Calculated properties

Q: What does HSE06+D3 give for C10H10O4Se2 [P-1]?
A: The density ρ is 2.137 g/cm^3, the average nearest-neighbor distance is 1.183 angstrom, the unit cell dimension a is 5.532 angstrom, the b-axis lattice constant is 6.819 angstrom, the c-axis length is 7.854 angstrom and the ⟨dNN⟩ (Se site, 2-fold coordination) is 1.921 angstrom.

Task: estimate the r²SCAN result for Cu3CrTe4 [P-43m].
Answer: cell volume per atom 26.0 Å3/atom

Q: What does PET-OMAD-S (machine-learned potential) give for InSb3STe5 [Cm] (remark: doubtful: it includes the strain energy of another functional's geometry)?
A: The E_f is -0.17 eV/atom.

Task: estimate the HSE12 result for NbAs [Pnma] (same cell size and shape as MoAs).
Answer: calculated bandgap energy 0.00 eV
Measurements on unstrained NbAs (I41md) find a band gap of 0 eV (metallic, no gap).

Q: What does LDA give for Pb3H4Br2 [P-3m1] (remark: without LO-TO splitting)?
A: The highest optical phonon frequency at Γ is 789 cm-1.

Task: estimate the r²SCAN result for IrSi2 [Fm-3m] (same cell size and shape as CoSi2).
Answer: mean density of states in a window of roughly ±0.2 eV centred on EF 0.217 states/eV per atom and Fermi-surface average of vF 11.68 10⁵ m/s

Task: estimate the HSE06 result for Al2B4SbPAs4 [Cm].
Answer: cell volume per atom 16.7 Å3/atom

Task: estimate the HSE06 result for In3VTi4 [I4/mmm].
Answer: cell volume per atom 17.7 Å3/atom

Q: What does r²SCAN give for AgBC4PN3 [R3m] (uniaxial strain ∥ [11-20]: -1.2%)?
A: The calculated Eg^dir is 4.146 eV.

Task: estimate the SCAN result for BaGa2Se4 [Cccm] (+1.5% biaxial strain in the (010) plane).
Answer: harmonic mean of the directional hole effective masses 0.639 m_e

Task: estimate the HSEsol result for Pb2ScBiO6 [R-3].
Answer: calculated bandgap energy 2.77 eV

Task: estimate the mBEEF result for SnAl2PbO6 [P4/mmm] (same cell size and shape as BaAl2SnO6).
Answer: mean density of states in a window of roughly ±0.2 eV centred on EF 0.210 states/eV per atom